We ran OFR2 on AlAsO4 (F-43m) and found that its volume is 20 Å³ per atom. In experiments on AlAsO4 (P3121), the volume is 13.61 Å³/atom (173 K, diffraction).
When NaIn3P2Te2 (P-4m2, #115) is calculated with DFT-PBEsol, the volume is 31 Å³ per atom.
When BiSeO (I4/mmm, #139) (6 GPa) is calculated with DFT-HSE06, the volume is 19 Å³ per atom.
We ran DFT-PBEsol on CrPt4 (I4/m, #87) (remark: not the ground state) and found that its volume is 14 Å³ per atom.
When ZnSnPAs (I2_12_12_1, #24) is calculated with DFT-PBEsol, the volume is 24 Å³ per atom.
When AuGaTe2 (I-42d, #122) is calculated with r²SCAN0, the volume is 29 Å³ per atom.
We ran AM05 on Pd5In (P-62m, #189) and found that its volume is 15 Å³ per atom.
When ScNb5 (Cmmm, #65) is calculated with DFT-r2SCAN, the volume is 19 Å³ per atom.
We ran MACE-MPA-0 (machine-learned potential) on CoS (F-43m, #216) and found that its volume is 15 Å³ per atom. Experimentally, CoS (P63/mmc) has a volume of 12.66 Å³/atom (diffraction).
We ran DFT-PBEsol on Ga4Te3Se3 (P1, #1) and found that its volume is 28 Å³ per atom.
We ran PET-OMat-S (machine-learned potential) on Ta5Rh (P4/mmm, #123) and found that its volume is 18 Å³ per atom.
When PbHgSn2Se4 (C2/m, #12) is calculated with DFT-PBEsol, the volume is 26 Å³ per atom.
We ran PET-OMat-S (machine-learned potential) on Hg3In3As2PSe3 (Cm, #8) and found that its volume is 30 Å³ per atom.
When Al2Cu (Pmmm, #47) is calculated with r²SCAN+D3(BJ)-ATM+SOC, the volume is 14 Å³ per atom. When Al2Cu (I4/mcm) is measured, the volume is 14.96 Å³/atom (diffraction).
When Sb4Se3 (R-3m) (-1% uniaxial strain along [1-100]) is calculated with rev-vdW-DF2, the volume is 29 Å³ per atom.
When Si5C3 (I-42m, #121) is calculated with SCAN+rVV10, the volume is 12 Å³ per atom.
When Ge3C (R-3m) is calculated with GFN1-xTB (tight binding), the volume is 19 Å³ per atom.
When FeS (P6_3/mmc, #194) is calculated with BLYP, the volume is 13 Å³ per atom. Experiment gives FeS (P-62c) a volume of 15.10 Å³/atom (diffraction).
When Zn3Cd2In2S8 (F222, #22) ((001) biaxial strain, ε = -2.4%) is calculated with DFT-HSE06, the volume is 23 Å³ per atom.
We ran BLYP on WC-type HfS (P-6m2, #187) ((11-20) biaxial strain, ε = +2.4%) and found that its volume is 19 Å³ per atom.
When Sr3ZnN (Pm-3m, #221) is calculated with SevenNet-0 (machine-learned potential), the volume is 30 Å³ per atom.
When KH2I (P2_1/m, #11) is calculated with r²SCAN+D3(BJ) (remark: doubtful), the volume is 28 Å³ per atom.
When Ca8SnGeP2 (I4/mmm, #139) (1 GPa) is calculated with MS-PBEl, the volume is 30 Å³ per atom.
When Mg2CdZnO4 (Cm, #8) is calculated with MACE-MPA-0+D3(BJ) (machine-learned potential), the volume is 13 Å³ per atom.